Calculated properties

According to DFT (PBEsol), Br₃Cl₃Cs₂Ti (R3m, #160) (under 1.5 GPa pressure) (remark: without LO-TO splitting) has a maximum zone-center phonon frequency (no LO-TO splitting) of 322 cm-1.
At the GW (G₀W₀@PBE) level, SnSiC2 (P3m1) (-2.25% biaxial strain in the (0001) plane, other dimensions held) shows a calculated direct band gap of 3.062 eV.
At the HSE03 level, baddeleyite titanium dioxide ((010) in-plane biaxial strain of -1.5%) shows a calculated direct band gap of 3.447 eV. As measured, unstrained TiO2 (anatase, I41/amd) has a smallest direct gap of 3.5 eV.
At the rSCAN level, Cd₅Pd₅Sr₂ (P6̄m2, #187) ((0001) in-plane biaxial strain of +2.4%) shows a density of states within about 0.4 eV of the Fermi energy of 0.391 states/eV per atom.
At the hybrid DFT (HSE06) level, a sheet of CdH2O2 shows an EA of 1.69 eV.
At the DFT (r2SCAN) level, K₃Mn₂O₄ (Fddd, #70) shows a largest atomic spin magnetic moment of 4.120 μB.
According to DFT (PBEsol), FeNiPdPt (Pmmm, #47) ((010) in-plane biaxial strain of -0.75%) has a density of states within about 0.2 eV of the Fermi energy of 0.916 states/eV per atom, an average band velocity magnitude at EF of 3.128 10⁵ m/s, a spin polarisation of the electronic states near the Fermi level of -55.49 %, a largest atomic spin magnetic moment of 3.118 μB, an E_strain of 1.399 meV/atom and a mean biaxial stress (tension positive) of -2.238 GPa.
At the DFT (r2SCAN) level, ordered Na₀.₅Li₀.₅Fe₂O₃ (P3̄m1, #164) shows a calculated bandgap of 0.00 eV.
At the PBE+U level, EuLi₂Nb₂O₇ (Cmcm, #63) shows a largest atomic spin magnetic moment of 6.610 μB.
According to PET-OMat-S (machine-learned potential), In₃Ta₂ (P4/m, #83) has an elastic stiffness coefficient c44 of 50.26 GPa.
At the vdW-DF-C09 level, ordered MgSn₀.₅Ge₀.₅O₃ (R3, #146) shows an average electron effective mass of 0.30 m_e.
At the DFT (LDA) level, Bi2Mn2O3Se2 (I4/mmm) (remark: not the ground state) shows a density of states within about 0.2 eV of the Fermi energy of 0.431 states/eV per atom, a spin polarisation of the electronic states near the Fermi level of -8.19 % and a largest atomic spin magnetic moment of 3.597 μB.
According to DFT (LDA), tau-AlMn (P4/mmm) has a density of states within about 0.2 eV of the Fermi energy of 0.604 states/eV per atom, an average band velocity magnitude at EF of 4.414 10⁵ m/s, a spin polarisation of the electronic states near the Fermi level of -38.93 % and a largest atomic spin magnetic moment of 2.022 μB. In experiments on AlMn (τ, P4/mmm), the ordered moment is 1.94 μB (for Mn).
At the DFT (LDA) level, ordered Ca₀.₅Sr₀.₅O (P4/mmm, #123) shows a formation energy from the elements of -3.34 eV/atom.
At the MACE-MPA-0 (machine-learned potential) level, antiferrodistortive strontium titanate shows a cell volume per atom of 12.2 Å^3/atom. Experimentally, SrTiO3 (I4/mcm) has a volume of 11.84 Å³/atom (diffraction).
According to rigid-ion Morse (force field), Co₃MgO₄ (P3m1, #156) has a Hill shear modulus of 32.39 GPa, a Young's modulus (Voigt–Reuss–Hill average) of 89.00 GPa, an elastic stiffness coefficient c11 of 170.4 GPa, an elastic stiffness coefficient c12 of 109.7 GPa, an elastic stiffness coefficient c13 of 97.28 GPa and an elastic stiffness coefficient c33 of 128.9 GPa.